DFT results

* eulytine (Bi₄Si₃O₁₂): DFT-HSE06 calculated largest energy gap near the Fermi level 5.374 eV, calculated energy gap between occupied and unoccupied states 5.374 eV [expt.: optical gap 4.35 eV (single crystal, transmission cut-off wavelength)]
* Pb₄Mg₄S₇Se in C2/m, neutral Mg-site vacancy (V(Mg)) (next to 5 S and 1 Se), calculated in a cell of 32 atoms: mTASK calculated largest energy gap near the Fermi level 1.671 eV, calculated energy gap between occupied and unoccupied states 0.000 eV
* GaIn₂As₂Sb in P1, neutral Sb-site vacancy (V(Sb)) (next to 1 Ga and 3 In), calculated in a cell of 36 atoms: r²SCAN+D4+SOC calculated largest energy gap near the Fermi level 0.364 eV, calculated energy gap between occupied and unoccupied states 0.000 eV
* RhLi₂O₂F in P3̄m1, neutral Li-site vacancy (V(Li)), calculated in a cell of 54 atoms: DFT-HSE06 calculated largest energy gap near the Fermi level 2.934 eV, calculated energy gap between occupied and unoccupied states 0.384 eV, net μ_spin per cell 1 μB, highest spin moment of any atom 0.170 μB
* PtSr₂H₆ in Cmce, neutral Sr-site vacancy (V(Sr)), calculated in a cell of 36 atoms: DFT-r2SCAN calculated largest energy gap near the Fermi level 1.486 eV, calculated energy gap between occupied and unoccupied states 0.000 eV
* delafossite CuGaO2 in R-3m, Re substituting for Ga, 25% Re: DFT-HSE06 (remark: doubtful: the moment doesn't fit the electron count, so bands are partly filled on this k-mesh) calculated largest energy gap near the Fermi level 1.575 eV, calculated energy gap between occupied and unoccupied states 0.000 eV, net μ_spin per cell 2.25 μB, highest spin moment of any atom 1.477 μB [expt.: undoped CuGaO2 (R-3m): band gap 2.55 eV (powder, optical absorption)]
* RhScSr₃O₆ in R3̄c, La dopant on a Sr site (La(Sr)), 1 out of 12: B3LYP calculated largest energy gap near the Fermi level 2.666 eV, calculated energy gap between occupied and unoccupied states 0.496 eV, net μ_spin per cell 1 μB, highest spin moment of any atom 0.362 μB
* Al₃Ga₃InN₇ in R3m, neutral Ga-site vacancy (V(Ga)) (site 2 of 3), calculated in a cell of 42 atoms: DFT-HSE06 (remark: doubtful) calculated largest energy gap near the Fermi level 0.646 eV